Simulation summary

According to PBEsol, trigonal CdSnP2 (cadmium tin phosphide) (space group #156) (+1.5% uniaxial strain along [11-20], other dimensions held) has a calculated band gap of 0.00 eV. Measurements on unstrained CdSnP2 (chalcopyrite, I-42d) find a band gap of 1.17 eV (direct, lowest interband transition A).

At the rSCAN level, tetragonal Pd4Se (palladium selenide) (space group #114) (+1.5% uniaxial strain along [001]) shows a calculated band gap of 0.00 eV. Experiment gives unstrained Pd4Se (P-421c) a band gap of 0 eV (a metal, no gap).

According to vdW-DF-C09, trigonal Al4SSe3 (space group #156) has a calculated band gap of 1.18 eV.

According to PBEsol, orthorhombic Ba2MnVO6 (barium manganese vanadium oxide) (space group #25) (+3% biaxial strain in the (001) plane, other dimensions held) has a calculated band gap of 0.00 eV.

According to HSE06, β-indium monoselenide (space group #194) has a calculated band gap of 1.01 eV. In experiments on it, the band gap is 1.34 eV (as the energy of the lowest free exciton, at 17 K, by optical absorption, on a single crystal).

According to MS2, Sn3Pb3C4Ge2 (space group P3m1) has a calculated band gap of 0.00 eV.

At the r2SCAN level, tetragonal Ba3ZrTi2O9 (barium zirconium titanium oxide) (space group #123) (+3% biaxial strain in the (100) plane) shows a calculated band gap of 2.09 eV.

According to HSE06@PBE, orthorhombic HfZr3O8 (hafnium zirconium oxide) (space group #65) has a calculated band gap of 5.42 eV.